formula	space group	system	expt.	method	remark	result
CaMg2As2	P-3m1	-	-	PET-MAD-S 1.6 (machine-learned potential)	-	mean lattice thermal conductivity at 300 K 6.793 W/(m K); lattice thermal conductivity across the c axis at 300 K 7.450 W/(m K); lattice thermal conductivity along the c axis at 300 K 5.480 W/(m K); mean lattice thermal conductivity at 300 K with a single isotope of each element 6.889 W/(m K)
wurtzite aluminum nitride	-	-	thermal conductivity = 180 W/(m K) (ceramic, sintered), thermal conductivity = 2.85 W/(cm K) (wurtzite, 300 K, highest measured value), thermal conductivity = 285 W/(m K) (hexagonal)	PET-OMat-S+D3(BJ) (machine-learned potential)	-	mean lattice thermal conductivity at 300 K 315.2 W/(m K); lattice thermal conductivity across the c axis at 300 K 323.6 W/(m K); lattice thermal conductivity along the c axis at 300 K 298.2 W/(m K); mean lattice thermal conductivity at 300 K with a single isotope of each element 315.6 W/(m K)
MgZn2S3	I-4m2	-	-	r²SCAN	-	mean lattice thermal conductivity at 300 K 15.54 W/(m K); lattice thermal conductivity across the c axis at 300 K 17.18 W/(m K); mean lattice thermal conductivity at 300 K with a single isotope of each element 16.17 W/(m K)
Föppl-structure lithium peroxide	-	(0001) in-plane biaxial strain of -0.8%	-	GGA-PBEsol	doubtful	mean lattice thermal conductivity at 300 K 6.956 W/(m K); lattice thermal conductivity along the c axis at 300 K 5.550 W/(m K); mean lattice thermal conductivity at 300 K with a single isotope of each element 7.028 W/(m K)
Mg2SnO4	Pbam	-	-	PET-OMAD-S+D3(BJ) (machine-learned potential)	-	mean lattice thermal conductivity at 300 K 10.36 W/(m K); mean lattice thermal conductivity at 300 K with a single isotope of each element 10.57 W/(m K)
GaAl₂N₃	P3m1	(0001) in-plane biaxial strain of -2%	-	PET-OMat-S (machine-learned potential)	-	mean lattice thermal conductivity at 300 K 146.3 W/(m K); lattice thermal conductivity across the c axis at 300 K 173.7 W/(m K); lattice thermal conductivity along the c axis at 300 K 91.67 W/(m K); mean lattice thermal conductivity at 300 K with a single isotope of each element 155.0 W/(m K)
Be₅Se₂Te₃	I-4m2	external pressure of 12 GPa	-	PET-OMat-S (machine-learned potential)	-	mean lattice thermal conductivity at 300 K 45.45 W/(m K); lattice thermal conductivity across the c axis at 300 K 52.84 W/(m K); mean lattice thermal conductivity at 300 K with a single isotope of each element 56.26 W/(m K)
Al₄P₂AsSb	Pmm2	external pressure of 1 GPa	-	PET-OMAD-S+D3(BJ) (machine-learned potential)	-	mean lattice thermal conductivity at 300 K 25.44 W/(m K); mean lattice thermal conductivity at 300 K with a single isotope of each element 25.72 W/(m K)
calcium peroxide	C2/c	-	-	PET-OMAD-S+D3(BJ) (machine-learned potential)	-	mean lattice thermal conductivity at 300 K 11.31 W/(m K); mean lattice thermal conductivity at 300 K with a single isotope of each element 11.43 W/(m K)
kesterite CZTSe	I-4	(001) in-plane biaxial strain of +1%	Cu2ZnSnSe4 (I-4): thermal conductivity = 3.75 W/(m K) (at slightly above 300 K, on a pressed powder); unstrained Cu2ZnSnSe4 (I-4): thermal conductivity = 3.3 W/(m K) (300 K), thermal conductivity = 3.2 W/(m K)	PET-MAD-S 1.6 (machine-learned potential)	-	mean lattice thermal conductivity at 300 K 5.123 W/(m K); lattice thermal conductivity across the c axis at 300 K 5.129 W/(m K); lattice thermal conductivity along the c axis at 300 K 5.111 W/(m K); mean lattice thermal conductivity at 300 K with a single isotope of each element 5.171 W/(m K)
Al₃P₂As	P3m1	external pressure of 3 GPa	-	PET-OMat-S (machine-learned potential)	-	mean lattice thermal conductivity at 300 K 46.67 W/(m K); lattice thermal conductivity across the c axis at 300 K 53.24 W/(m K); lattice thermal conductivity along the c axis at 300 K 33.53 W/(m K); mean lattice thermal conductivity at 300 K with a single isotope of each element 46.67 W/(m K)
normal spinel magnesium aluminate	-	(110) in-plane biaxial strain of -1%	unstrained MgAl2O4 (spinel, Fd-3m): thermal conductivity = 14.6 W/(m K) (298 K)	PET-OMAD-S (machine-learned potential)	-	mean lattice thermal conductivity at 300 K 33.04 W/(m K); mean lattice thermal conductivity at 300 K with a single isotope of each element 33.46 W/(m K)
beryllium telluride	F-43m	-	-	PET-MAD-S 1.6 (machine-learned potential)	-	mean lattice thermal conductivity at 300 K 75.14 W/(m K); mean lattice thermal conductivity at 300 K with a single isotope of each element 127.8 W/(m K)
aluminum antimonide	F-43m	-	thermal conductivity = 57 W/(m K) (300 K, handbook value)	r²SCAN	-	mean lattice thermal conductivity at 300 K 63.49 W/(m K); mean lattice thermal conductivity at 300 K with a single isotope of each element 67.31 W/(m K)
barium triselenide	P-42₁m	ε_[100] = +3.6%, uniaxial	unstrained BaSe3 (P-421m): thermal conductivity = 1.07 W/(m K) (polycrystal, 295 K, total thermal conductivity of a semiconductor)	PET-MAD-S 1.6 (machine-learned potential)	-	mean lattice thermal conductivity at 300 K 0.776 W/(m K); lattice thermal conductivity across the c axis at 300 K 0.776 W/(m K); lattice thermal conductivity along the c axis at 300 K 0.775 W/(m K); mean lattice thermal conductivity at 300 K with a single isotope of each element 0.778 W/(m K)
BeCd2ZnTe4	R3m	-	-	GGA-PBEsol	doubtful: two programs disagree under PBEsol	mean lattice thermal conductivity at 300 K 3.855 W/(m K); mean lattice thermal conductivity at 300 K with a single isotope of each element 3.950 W/(m K)